DFT results

Crystal & Space group & System & Functional & Remark & Result & lab value \\
\hline
LaRh3 & P63/mmc & (10-10) surface & r2SCAN meta-GGA & - & work function 3.2 eV & - \\
YTh5 & Cmmm, orthorhombic & (131) facet & RPBE & - & ΔE_ads of undissociated CO2 at the RPBE level -2.01 eV & - \\
Rb2Pt(CN)4 & Imma & (101) surface & r2SCAN meta-GGA & - & surface energy γ 0.1 J/m^2 & - \\
MgCrO4 & Cmcm, orthorhombic & (011) facet & the study of adsorption in HSE06+D4 (starting from r²SCAN's structures) & - & HSE06-D4 adsorption energy of NH3 -1.21 eV & - \\
CuSn2As3 & Cc, monoclinic & (010) facet & RPBE & - & RPBE adsorption energy of OH -0.07 eV; RPBE adsorption energy of OOH 3.35 eV; E_ads(OH) − E_ads(OOH) (RPBE) -3.422 eV & - \\
Ba2IrO5 & Pnma, orthorhombic & - & r2SCAN meta-GGA & - & ΔE_f -2.1 eV per atom & - \\
monoclinic CaC2-III & - & (10-1) facet & r²SCAN+rVV10 & - & surface energy γ 0.7 J/m^2 & - \\
ZnNiF6 & R-3, rhombohedral & - & r2SCAN meta-GGA & - & theoretical E_g 1.9 eV & - \\
Mg2Cd2Te3Se & P-4m2, tetragonal & (201) facet & r²SCAN+rVV10 & - & surface energy γ 0.5 J/m^2 & - \\
Fe5Pd7 & P4/mmm, tetragonal & - & r2SCAN meta-GGA & - & ΔE_f -0.1 eV per atom & - \\
ilmenite MgTiO3 & - & - & G0W0 with the Bethe-Salpeter equation (from r²SCAN) & - & theoretical G0W0+BSE optical gap 4.85 eV; G0W0-BSE energy of the first direct exciton 4.86 eV; theoretical E_b of the optical-gap exciton 1.07 eV & band gap = 3.7 eV (298 K) \\
KAgZrS3 & P21/m, monoclinic & neutral vacancy on the S sublattice (V_S), under sulfur-rich conditions & r²SCAN+rVV10 & - & formation enthalpy 1.9 eV & - \\
IrPSe & P213, cubic & He interstitial (He_i) & r2SCAN meta-GGA & in a cell of 12 atoms & E_b of one added He atom -2.45 eV; ΔV on adding one He atom 5.1 Å^3 & - \\
CdGa4As4S & R3m & - & r2SCAN meta-GGA & - & crystallographic density D_x 5.16 g/cm^3; E_hull (compound itself excluded from the hull) 7 meV atom⁻¹; E_coh per atom 3.19 eV per atom & - \\
marokite (CaMn2O4) & - & - & r²SCAN+U & - & shear modulus μ 79 GPa; Young's modulus (Y) 196 GPa & - \\
BiSbS3 & Pnma, orthorhombic & - & an optimally tuned hybrid with spin-orbit coupling & - & theoretical E_g 1.6 eV & - \\
fluorite-type SrCl2 & Fm-3m, cubic & - & r2SCAN meta-GGA & - & mean atomic volume 29 A^3/atom & volume = 28.23 Å³/atom (diffraction) \\
Ba(SCN)2 & C2/c, monoclinic & - & DD-r²SCANH with spin-orbit coupling & - & theoretical E_g 6.5 eV & - \\
BeCdGe2As4 & I-4, tetragonal & - & HSE06 hybrid DFT & - & theoretical direct band gap 1.11 eV; bandgap calculated with spin–orbit coupling (SOC) 0.90 eV & - \\
V4AlSiC2 & P-6m2, hexagonal & neutral vacancy on the Si sublattice (v_Si) & r2SCAN meta-GGA & - & total magnetic moment change ΔM upon vacancy formation 0.00 Bohr magnetons & - \\
Hf2CdN & P63/mmc, hexagonal & (10-10) facet & r2SCAN meta-GGA & - & surface energy γ 1.7 J/m^2 & - \\
Heusler Co2TaGa & - & - & r2SCAN meta-GGA & - & magnetic moment per atom 0.5 μ_B/atom & - \\
K2PtSe2 & Immm & - & r²SCAN+rVV10 & - & ΔE_f -1.1 eV per atom & - \\
Li4FeNbW2O12 & P1, triclinic & - & r²SCAN+U & - & crystallographic density D_x 5.97 g/cm^3; E_hull (compound itself excluded from the hull) 26 meV atom⁻¹ & - \\
Ge2Te3 & P-3 & - & r²SCAN+rVV10 & - & energy barrier for interlayer sliding 5.46 meV/Å^2; interlayer sliding barrier (at the harder gap if there are two) 5.46 meV/Å^2 & - \\
Ca2Ir3Al9 & Cmcm, orthorhombic & - & r2SCAN meta-GGA & - & ΔE_f -0.8 eV per atom & - \\
Bi15Sc16TcO48 & P1, triclinic & - & r2SCAN meta-GGA & - & ΔE_f -2.5 eV per atom & - \\
Cu3Te2 & P21/m, monoclinic & - & r2SCAN meta-GGA & - & shear modulus μ 15 GPa; Young's modulus (Y) 41 GPa & - \\
hcp Mg & P63/mmc & no spin & r²SCAN+rVV10 & - & ΔE_f 0.0 eV per atom & - \\
L12 ScGa3 & Pm-3m, cubic & (211) facet & r2SCAN meta-GGA & - & work function 4.0 eV & - \\
Ag2BeSiS4 & I-42m, tetragonal & - & r2SCAN meta-GGA & - & magnetic moment per atom 0.0 μ_B/atom & - \\
Mo31O45(SO3) & R3, rhombohedral & - & r²SCAN+U & - & maximum local moment m_max 1.74 Bohr magnetons; volume magnetization μ_0M 0.02 T; ferromagnetic stabilization energy relative to the lowest competing magnetic order -201 meV per magnetic atom & - \\